DFT results

CaGa10O16 (R3m), temperature: 300, grain: 20; GGA-PBEsol; κ_lat,c (300 K, BTE, PBEsol): 5.70 W m⁻¹ K⁻¹
MgHg₂CdTe₄ (I4̄2m), temperature: 300, grain: 20; GGA-PBEsol; κ_lat,c (300 K, BTE, PBEsol): 0.88 W m⁻¹ K⁻¹
tetragonal TlInTe2 (I4/mcm), temperature: 300; GGA-PBEsol; κ_lat,c (300 K, BTE, PBEsol): 0.84 W m⁻¹ K⁻¹; vs measured: thermal conductivity = 0.5 W/(m K) (TlSe type)
Cu2InAlTe4 (I-4), temperature: 300; GGA-PBEsol; κ_lat,c (300 K, BTE, PBEsol): 7.82 W m⁻¹ K⁻¹
SrBiO3 (P21/c), temperature: 300; GGA-PBEsol; κ_lat,c (300 K, BTE, PBEsol): 1.76 W m⁻¹ K⁻¹
Sr2Ca2Sb2O (I4/mmm), temperature: 300; GGA-PBEsol; κ_lat,c (300 K, BTE, PBEsol): 1.55 W m⁻¹ K⁻¹
NaAlPH (P6₃mc), temperature: 300; GGA-PBEsol; κ_lat,c (300 K, BTE, PBEsol): 2.40 W m⁻¹ K⁻¹
LiGaS2 (Pna21), temperature: 300; GGA-PBEsol; κ_lat,c (300 K, BTE, PBEsol): 10.69 W m⁻¹ K⁻¹; vs measured: thermal conductivity = 10.06 W/(m K) (along c, 296.6 K, laser flash)